FeSeS in P213, (001) surface, 5.5 Å film by HSE06 → electron affinity χ 3.28 eV
ordered InP0.5Sb0.5, (110)-oriented slab, ca. 9 Å thick by r2SCAN → electron affinity χ 3.76 eV
ZrSe2 in P-6m2, hexagonal, 2D sheet, 3-layer by LDA → electron affinity χ 5.86 eV [lab value: ZrSe2 (P-3m1): electron affinity = 5.02 eV ((001) face, photoemission threshold minus known band gap)]
Cs2SiH6(110) surface in Fm-3m, cubic, 5.9 Å thick film by N12 → electron affinity χ 1.62 eV
HgZn2Se3 in Cc, (010) surface, 12.3 Å film by r2SCAN → electron affinity χ 4.36 eV
HfSn4S9Se in Cm, sheet, 1 layer by rVV10 → electron affinity χ 5.86 eV
Cs2NH5(010) surface in Cm, monoclinic, 4.4 Å thick film by sX-LDA → electron affinity χ 0.62 eV
BaN3Cl(010) surface in P2_1/m, monoclinic, 4.4 Å thick film by HISS → electron affinity χ 1.52 eV